Q: What does PBE give for Ga substituting for Si in MgSiO3 in R32 (1 in 8)?
A: The lattice parameter a is 4.927 Å, the unit cell dimension c is 13.02 Å, the mean dopant–neighbour distance over the 6 closest atoms is 2.011 Å and the relative change in volume per atom is 2.204 %.

Task: estimate the PBE result for Mg2Ag5 in C2/m.
Answer: lattice parameter a 9.355 Å, lattice parameter b 4.109 Å, unit cell dimension c 6.623 Å, ρ 7.730 g/cc, mean nearest-neighbor separation 2.900 Å and angle between the a and c axes of the conventional cell 97.19 °

Q: What does PBEsol give for a Sn_In center (site 2 of 2) in KNa3In2Al2 in P-4m2 (1 in every 8 substituted)?
A: The lattice parameter a is 5.131 Å, the unit cell dimension c is 7.325 Å, the mean dopant–neighbour distance over the 8 closest atoms is 3.232 Å and the relative change in volume per atom is 0.252 %.

Q: What does PBE give for As substituting for Si (site 2 of 2) in TaTi3Si4 in Pmmm (25% As)?
A: The lattice parameter a is 3.606 Å, the lattice parameter b is 4.628 Å, the unit cell dimension c is 7.443 Å, the mean dopant–neighbour distance over the 12 closest atoms is 2.845 Å and the relative change in volume per atom is 3.417 %.

Q: What does LDA give for rutile-type silicon(IV) oxide?
A: The lattice parameter a is 4.162 Å and the unit cell dimension c is 2.673 Å.
In the lab, it shows a = 4.179, c = 2.665 Å (powder).

Task: estimate the PBE result for a Sn_Ta center in HfTaSi in Fmmm (1 in every 12 substituted).
Answer: lattice parameter a 5.158 Å, lattice parameter b 8.926 Å, unit cell dimension c 9.089 Å, mean dopant–neighbour distance over the 15 closest atoms 3.147 Å and relative change in volume per atom 0.870 %

Q: What does PBEsol give for CaMg5Te6 in Cm?
A: The lattice parameter a is 24.36 Å, the lattice parameter b is 4.617 Å, the unit cell dimension c is 7.437 Å and the angle between the a and c axes of the conventional cell is 90.22 °.

Task: estimate the PBEsol result for ScInN2 in I41/amd.
Answer: lattice parameter a 4.574 Å, unit cell dimension c 9.064 Å, ρ 6.576 g/cc, mean nearest-neighbor separation 2.227 Å and smallest interatomic separation 2.207 Å